Computed values

We ran PBEsol on ordered Ge0.25Si0.75 (space group No. 160) (under biaxial strain of +1.2% in the (0001) plane) (remark: without LO-TO splitting) and found that its highest zone-center phonon frequency is 478 cm⁻¹. When Ge0.25Si0.75 (diamond-type random alloy, Fd-3m) is measured, the highest zone-centre phonon is 502 cm⁻¹ (film, 300 K, Raman scattering).